| Compound | Space group | Case | Method | Result | experiment |
|---|---|---|---|---|---|
| θ-Al2O3 | C2/m | neutral V_Al (4-fold site), supercell of 30 atoms | HSE06@PBE | computed maximum gap around the Fermi energy 4.394 eV; computed E_gap (HOMO-LUMO) 0.701 eV; M_tot per cell 2.999 Bohr magnetons; largest atomic spin magnetic moment 0.449 Bohr magnetons | undoped Al2O3 (θ, C2/m): band gap = 7.4 eV |
| hexagonal SrPtAs | P6_3/mmc | - | GGA-PBE | enthalpy of formation -1.01 eV/atom | - |
| AlB2-type ThAl2(11-20) surface | - | 8.8 Å thick layer | BLYP | computed band gap 0.00 eV | - |
| 1T-FeCl2 | P-3m1 | - | DFT-LDA | net magnetic moment μ 1.33 Bohr magnetons per atom | FeCl2 (R-3m): saturation moment per atom = 1.467 μB (single crystal, in a saturating field, 4.2 K, saturation magnetisation above the metamagnetic transition) |